According to r2SCAN+D3(BJ)-ATM, LaAgOSe (P4/nmm) has a wavenumber of the lowest-lying optical phonon at the Brillouin zone centre (negative if imaginary) of 44.19 cm-1, an average high-frequency dielectric constant of 6.751 and a static refractive index n(0) averaged over directions of 2.598.
At the PET-MAD-S 1.6 (machine-learned potential) level, CuGaSiSe4 (#82) shows a compression modulus of 44 GPa.
At the HSE06 level, the nickel boride Ni2B (#140) ((001) biaxial strain, ε = -1%) shows a computed band gap E_g of 0.0 eV. Experimentally, unstrained Ni2B (I4/mcm) has a band gap of 0 eV (metallic, no gap).
At the LDA level, Li2PdH6 (Fm-3m) shows a m_e* of 0.34 m_0.
According to MACE-MPA-0 (machine-learned potential), the iridium telluride Ir2Te (#194) (remark: doubtful: it relaxed to a cell whose proportions differ from the given one's by over 8%; without LO-TO splitting) has a maximum zone-center phonon frequency (no LO-TO splitting) of 131 cm-1.
According to r²SCAN, intermetallic HfIrAgSn (#119) has a density of 13.81 g/cm3, an average nearest-neighbor distance of 2.862 Å, a cell parameter a of 4.527 Å, a cell parameter along the c axis of 7.008 Å and an avg. NN distance at the Ag site (12 neighbors) of 2.975 Å.
At the RPA@r2SCAN level, intermetallic CuGaSn (#216) shows a ΔE_f of 0.0 eV/atom.
At the HSE06 level, intermetallic SrZn2Al2 (#123) shows a wavenumber of the lowest-lying optical phonon at the Brillouin zone centre (negative if imaginary) of 130.4 cm-1.
According to PBEsol, Zn5Cu4 (I4/mmm) has a ΔE_f of -0.1 eV/atom.
According to HISS, ordered Mg0.2Cd0.4Zn0.4O (#160) (remark: without LO-TO splitting) has a maximum zone-center phonon frequency (no LO-TO splitting) of 659 cm-1.
According to r²SCAN, the silver bismuth telluride Ag3BiTe4 (#121) has a density of 6.374 g/cm3, an average nearest-neighbor distance of 2.782 Å, a cell parameter a of 6.495 Å, a cell parameter along the c axis of 12.88 Å and an avg. NN distance at the Te site (4 neighbors) of 2.807 Å.
According to r2SCAN+D3(BJ)-ATM, the calcium bismuth oxide CaBiO3 (#146) (external pressure of 5 GPa) has a static ε_r of 17.
According to MACE-MPA-0 (machine-learned potential), the yttrium bismuth oxide Y6BiO12 (#148) ((11-20) biaxial strain, ε = -3%) has a wavenumber of the lowest-lying optical phonon at the Brillouin zone centre (negative if imaginary) of 104.6 cm-1.
At the PBEsol level, the tantalum hafnium indium carbide TaHfInC (#187) shows a wavenumber of the lowest-lying optical phonon at the Brillouin zone centre (negative if imaginary) of 51.46 cm-1, a ρ_ab (phonon-limited, 300 K) of 22.83 micro-ohm cm, a c-axis ρ_e-ph at 300 K of 39.61 micro-ohm cm, an electron-phonon coupling strength λ of 0.268 and an electron MFP at 300 K of 9.319 nm.
At the r2SCAN+D4 level, LaLu3S4F4 (#44) (remark: doubtful: it includes the strain energy of another functional's geometry) shows a mixing energy relative to LaSF and LuSF in the P63/mmc structure of 22.89 meV atom⁻¹.
According to PBEsol, chalcopyrite ZnSnSb2 (ε_[110] = -3%, uniaxial) has a computed band gap E_g of 0.0 eV. In experiments on unstrained ZnSnSb2 (I-42d), the band gap is 0.4 eV.